{"compound": "NaLaTe₂", "space_group": "R-3m, #166", "system": "(10-10) slab, thickness t = 5.3 Å", "method": "HSE06@PBE", "computed direct band gap [eV]": 1.742}
{"compound": "zinc-blende ZnSe", "system": "(110) slab, thickness t = 12.0 Å", "method": "DFT-LDA", "computed direct band gap [eV]": 1.545, "experiment": "ZnSe (F-43m): band gap = 2.7 eV (p-type)"}
{"compound": "niningerite (MgS)", "method": "HSE06@PBE", "computed direct band gap [eV]": 4.744}
{"compound": "ferroelectric orthorhombic ZrO₂", "system": "(100) slab, thickness t = 8.0 Å", "method": "PBE0@PBE", "computed direct band gap [eV]": 6.347, "experiment": "bulk ZrO2 (monoclinic, P21/c): smallest direct gap = 5.3 eV (electron energy loss spectroscopy)"}
{"compound": "AuScO₂", "space_group": "P6₃/mmc, #194", "system": "(10-10) slab, thickness t = 5.6 Å", "method": "DFT (PBEsol)", "computed direct band gap [eV]": 2.407}
{"compound": "ordered Hf₀.₅Zr₀.₅O₂", "space_group": "Pc, #7", "system": "(010) slab, thickness t = 15.1 Å", "method": "HSE06@PBE", "computed direct band gap [eV]": 5.346}
{"compound": "γ-SnF₂", "space_group": "P4₁2₁2, #92", "system": "(001) slab, thickness t = 6.1 Å", "method": "r2SCAN meta-GGA", "computed direct band gap [eV]": 3.450}
{"compound": "sinoite (Si₂N₂O)", "system": "(110) slab, thickness t = 14.1 Å", "method": "DFT (PBE)", "computed direct band gap [eV]": 4.009}